Calculated properties

epsilon-Co3N, under biaxial strain of -1.5% in the (11-20) plane by PBEsol → cell volume per atom 9.1 Å³ per atom
MgZrIrTl intermetallic in F-43m, cubic by BLYP → cell volume per atom 19.6 Å³ per atom
ZrHf2CN2 in Imm2 by r²SCAN+rVV10 → cell volume per atom 12.0 Å³ per atom
calcium gold nitride (Ca2AuN) in R-3m, rhombohedral by r2SCAN → cell volume per atom 20.3 Å³ per atom; vs measured: Ca2AuN (Cmcm): volume = 19.89 Å³/atom (diffraction)